formula & symmetry & system & theory & remark & result & measured \\
\hline
Ru2FeV & Fm-3m & - & DFT (LDA) & - & calculated VBM–CBM gap 0.0 eV & - \\
cubic ordered Ga0.25Al0.75N & P-43m & at 4 GPa & DFT-PBEsol & - & unit-cell parameter a 4.381 Å; density ρ 4.082 g/cc; mean NN distance 1.891 Å; minimum first-shell distance around Ga 1.937 Å; longest Ga bond length in the first coordination shell 1.937 Å; relative volume variation -1.921 % & - \\
quartz (SiO2) & P3221 & under uniaxial strain of +2% in the [11-20] direction & non-SCC DFTB (tight binding) & - & energy relative to the unstrained structure 0.976 meV/atom; uniaxial normal stress (compression negative) 1.298 GPa & - \\
hexagonal CdTe & - & - & DFT-r2SCAN & - & V/N 35 Å³/atom & CdTe (F-43m): volume 34.01 Å³/atom (diffraction) \\
rhombohedral MoIr & R-3m & - & r2SCAN+rVV10 & - & mean density of states in a window of roughly ±0.2 eV centred on E_F 0.745 states/eV per atom; average Fermi velocity 6.671 10⁵ m/s & - \\
orthorhombic AgZn2GaS4 & Pmn21 & cell parameters taken from AgCd2GaS4 & PBEsol+D3(BJ) & - & calculated direct band gap 1.074 eV & - \\
hexagonal MnTe & P63/mmc & at 4 GPa & DFT-PBE & doubtful & V/N 21 Å³/atom & MnTe (Fm-3m) at ambient pressure: volume 26.73 Å³/atom (diffraction) \\
monoclinic ordered Y3Sc0.5In0.5N4 & C2/m & under uniaxial strain of +1.5% in the [100] direction & DFT-r2SCAN & - & calculated VBM–CBM gap 0.9 eV & - \\
rhombohedral ScCl3 & R-3 & - & HSE06+D3(BJ) & - & calculated direct band gap 5.368 eV & - \\
tetragonal ordered W0.5Mo0.5O3 & P4/mmm & at 16 GPa & DFT-r2SCAN & - & unit-cell parameter a 3.728 Å; unit-cell parameter c 7.456 Å; density ρ 6.021 g/cc; mean NN distance 1.862 Å; minimum first-shell distance around Mo 1.857 Å; longest Mo bond length in the first coordination shell 1.864 Å & - \\
monoclinic ordered Sn0.25Ge0.75S0.5Se0.5 & Pm & biaxially strained by +2.4% in the (001) plane, cell otherwise fixed & rVV10 & - & energy relative to the unstrained structure 7.482 meV/atom; mean biaxial stress (tension positive) 1.878 GPa & - \\
monoclinic Ti7NiSi8 & Cm & biaxial ε_∥ = -0.8%, (100) plane & DFT-PBEsol & - & unit-cell parameter a 9.886 Å; cell parameter along the b axis 7.174 Å; unit-cell parameter c 8.003 Å; density ρ 4.540 g/cc; mean NN distance 2.438 Å; minimum first-shell distance around Si 2.356 Å & - \\
orthorhombic InBPBi & Pmm2 & - & DFT-PBE & - & formation enthalpy 0.2 eV atom⁻¹ & - \\
rutile HfO2 & - & - & DFT-HSE06 & - & calculated VBM–CBM gap 5.5 eV & HfO2 (phase not stated): band gap 5.8 eV (approximate value) \\
AgS & F-43m & - & DFT-PBEsol & without LO-TO splitting & ω_max(Γ) 216 cm^-1 & - \\
rhombohedral ordered Zn0.5Hg0.5Se0.5Te0.5 & R3m & biaxial ε_∥ = -3%, (10-10) plane & DFT-PBEsol & - & energy relative to the unstrained structure 11.97 meV/atom; mean biaxial stress (tension positive) -2.202 GPa & - \\
NiO & - & sheet, +2% equibiaxial in-plane strain & PW91 & - & mean density of states in a window of roughly ±0.2 eV centred on E_F 0.672 states/eV per atom; spin polarization near the Fermi level -51.01 %; max. atomic spin moment m_s 1.013 μ_B & - \\
tetragonal Fe5Co4Pt & P4/mmm & - & DFT-PBEsol & - & unit-cell parameter a 2.753 Å; unit-cell parameter c 15.11 Å; density ρ 10.29 g/cc; mean NN distance 2.439 Å & - \\
orthorhombic VRuSi & Ima2 & - & DFT-PBE & - & net magnetization 0.2 μB per atom & - \\
monoclinic CoGeO3 & C2/c & nonmagnetic calculation & DFT-r2SCAN & - & calculated VBM–CBM gap 0.0 eV & - \\
monoclinic HfVO4 & Pc & biaxial ε_∥ = -0.75%, (010) plane & SevenNet-0 (machine-learned potential) & - & V/N 11 Å³/atom & - \\
8H-ZnS & P63mc & -1.5% uniaxial strain along [0001] & DFT-PBE & - & strain averaged over the two transverse directions 0.359 % & - \\
rhombohedral ZrSiC2 & R3m & - & DFT-PBEsol & - & formation enthalpy 0.0 eV atom⁻¹ & - \\
RuCoAl2 & P4/mmm & at 9 GPa & DFT-r2SCAN & - & mean density of states in a window of roughly ±0.2 eV centred on E_F 0.418 states/eV per atom; average Fermi velocity 5.068 10⁵ m/s & - \\
trigonal ordered Ga0.75Al0.25P0.75As0.25 & P3m1 & - & PET-MAD-S 1.6 (machine-learned potential) & - & formation enthalpy -0.5 eV atom⁻¹ & - \\
hexagonal MoBiBr & P-6m2 & - & PBE+D3(BJ) & - & mean density of states in a window of roughly ±0.2 eV centred on E_F 1.112 states/eV per atom & - \\
In2Sb2Se3Te3 & Cm & - & SevenNet-0+D3(BJ) (machine-learned potential) & without LO-TO splitting & ω_max(Γ) 174 cm^-1 & - \\
PdAu2Cu3Sn2 & Pm & - & PET-OMat-S (machine-learned potential) & - & V/N 17 Å³/atom & - \\
Ge5Si & P3m1 & - & DFT-HSE06 & - & calculated direct band gap 0.948 eV & - \\
hexagonal ZnO & P63mc & - & DFT-r2SCAN & - & hole eff. mass (directional harmonic avg.) 0.538 m_0; Hill shear modulus 41.49 GPa; isotropic Young's modulus in the Voigt–Reuss–Hill (VRH) scheme 114.0 GPa; C11 209.6 GPa; C12 133.3 GPa & ZnO (hexagonal, P63mc): shear modulus 45 GPa (polycrystal, 293 K), Young's modulus 122 GPa (293 K, polycrystal average from single-crystal data); ZnO (wurtzite, P63mc): hole mass 0.59 m_e (single value) \\
alumotantite (AlTaO4) & - & - & MACE-MPA-0 (machine-learned potential) & - & V/N 10 Å³/atom & volume 10.06 Å³/atom (diffraction) \\
C14 Laves phase BaMg2 & - & - & DFT (LDA) & - & mean density of states in a window of roughly ±0.4 eV centred on E_F 0.835 states/eV per atom & - \\